Calculated properties

When triclinic Ag2Au2Br3Cl5 [P1, #1] is calculated with rVV10, the arithmetic mean of the Voigt and Reuss shear moduli is 7.53 GPa, the modulus of elasticity (Hill average) is 20.36 GPa, the max. Γ phonon freq. (computed cell) is 311.2 cm⁻¹, the ΔH_mix relative to AgAuCl4 (C2/c) and AgAuBr4 (C2/c) is -0.275 meV/atom, the isotropic Poisson ratio (VRH) is 0.352 and the hole effective mass (harmonic mean over directions) is 1.216 mₑ. When monoclinic ZnTeO4 [P2/c, #13] (+2.4% biaxial strain in the (010) plane) is calculated with MACE-MPA-0 (machine-learned potential), the average volume per atom is 12.0 A^3/atom. When rhombohedral Zn5S2SeTe2 [R3m, #160] is calculated with DFT-HSE06, the average volume per atom is 24.1 A^3/atom. When Pt4InGa3Ge4 [P-43m] is calculated with r2SCAN+SOC, the formation energy from the elements is -0.45 eV atom⁻¹. We ran r2SCAN+D3(BJ)-ATM on RbLiBr2 [Immm] (at 1.5 GPa) and found that its static dielectric constant κ is 5.5. We ran r2SCAN+D3(BJ) on tetragonal K2PF5 [I4mm, #107] and found that its static dielectric constant κ is 7.2. We ran DFT-HSE06 on orthorhombic Rh2AuZn3 [Cmmm, #65] (remark: without LO-TO splitting) and found that its highest optical phonon frequency at Γ is 221 cm⁻¹. We ran r2SCAN+rVV10+SOC on trigonal Cd3HgS2Te2 [P3m1, #156] (+1% uniaxial strain along [0001]) and found that its strain-induced change in total energy is 0.542 meV/atom and its uniaxial stress (+ tensile, − compressive) is 0.593 GPa. We ran QSGW on alpha-GeSe [Pnma] and found that its theoretical band gap is 1.46 eV. In experiments on GeSe (Pnma), the band gap is 1.0 eV (single crystal, optical absorption). We ran SG4 on triclinic NaAgHgSiSeTe3 [P1, #1] and found that its formation energy from the elements is -0.23 eV atom⁻¹. We ran DFT-PBEsol on tetragonal Sr2PBr [I41/amd, #141] and found that its θ_D^el is 253.5 K. We ran r2SCAN+D3(BJ) on tetragonal PoAl2S4 [I4/m, #87] and found that its relative permittivity ε_r (electronic contribution, averaged over directions) is 5.863, its direction-averaged n(0) is 2.421 and its optical anisotropy Δn (n_e − n_o) is -0.453. We ran MACE-MPA-0 (machine-learned potential) on trigonal In6N2PAs3 [P3m1, #156] and found that its average volume per atom is 24.3 A^3/atom. When orthorhombic scandium niobate [Cmc21, #36] is calculated with HSEsol, the average volume per atom is 12.3 A^3/atom. When cubic VCu3 [Pm-3m, #221] (on the lattice of VIr3) is calculated with r2SCAN+SOC, the net magnetic moment μ is 0.86 Bohr magnetons per atom. When L21 TaNi2Ga is calculated with DFT (LDA), the electronic density of states near the Fermi level (within about 0.2 eV) is 0.525 states/eV per atom and the Fermi velocity averaged over the Fermi surface is 3.746 10⁵ m/s. We ran PBEsol+SOC on tetragonal Ti3Mn2Fe [P4/mmm, #123] and found that its electronic density of states near the Fermi level (within about 0.4 eV) is 0.915 states/eV per atom, its maximum atom-resolved spin moment is 0.698 μB and its largest orbital moment magnitude on any atom is 0.012 μB. We ran DFT-HSE06 on trigonal In2GaAlSb4 [P3m1, #156] (remark: without LO-TO splitting) and found that its highest optical phonon frequency at Γ is 318 cm⁻¹. When cubic TiRuNiAl [F-43m, #216] is calculated with DFT (LDA), the Fermi velocity averaged over the Fermi surface is 3.342 10⁵ m/s. We ran MACE-MPA-0 (machine-learned potential) on V4Mo3 [R-3m] (remark: without LO-TO splitting) and found that its highest optical phonon frequency at Γ is 267 cm⁻¹. We ran DFT-HSE06 on TaW2Ga [P4/mmm] and found that its average volume per atom is 16.1 A^3/atom. We ran DFT-PBEsol on rhombohedral FrBaF3 [R3c, #161] and found that its elastic stiffness coefficient c44 is 9.57 GPa, its max. Γ phonon freq. (computed cell) is 379.7 cm⁻¹, its isotropic Poisson ratio (VRH) is 0.367, its longitudinal wave speed c_L in a polycrystal is 2.853 km s⁻¹, its transverse elastic wave velocity in the polycrystal is 1.309 km s⁻¹ and its θ_D^el is 150.8 K. When tetragonal CaMg2NP [P4/mmm, #123] is calculated with DFT-r2SCAN, the average electron effective mass is 0.10 mₑ. We ran PET-MAD-S 1.6 (machine-learned potential) on cubic HfPdCuSn [F-43m, #216] and found that its lowest Γ-point phonon frequency excluding acoustic modes (imaginary reported as negative) is 112.7 cm⁻¹. We ran DFT-PBEsol on Ag2CdSnSe4 [I-42m] (+4.5% biaxial strain in the (110) plane, other dimensions held) and found that its strain-induced change in total energy is 36.62 meV/atom and its average in-plane stress (tensile positive) is 4.335 GPa. We ran PET-OMat-S (machine-learned potential) on RhNiZn2 [Fm-3m] and found that its average volume per atom is 13.0 A^3/atom. When monoclinic Cs4AuCuAs2 [C2/m, #12] (-0.75% uniaxial strain along [100]) is calculated with DFT-PBEsol, the average volume per atom is 33.9 A^3/atom. When calcite-type scandium borate is calculated with DFT-PBEsol, the average volume per atom is 10.0 A^3/atom. Experiment gives it a volume of 9.93 Å³/atom (diffraction). When ZnScAlSSe3 [P1] is calculated with DFT-r2SCAN, the static dielectric constant κ is 8.7. When trigonal KNaAsH [P3m1, #156] is calculated with DFT-r2SCAN, the D_calc is 2.325 g cm⁻³, the mean NN distance is 2.260 angstrom, the lattice parameter a is 5.083 angstrom, the c-axis lattice parameter is 4.406 angstrom and the ⟨d_NN⟩ (K site, 3-fold coordination) is 3.015 angstrom. When tetragonal Ti3AuAl2 [P4/mmm, #123] is calculated with DFT-HSE06, the theoretical band gap is 0.00 eV. We ran PET-OMat-S (machine-learned potential) on trigonal InGa2As2Sb [P3m1, #156] and found that its bulk modulus K is 46 GPa.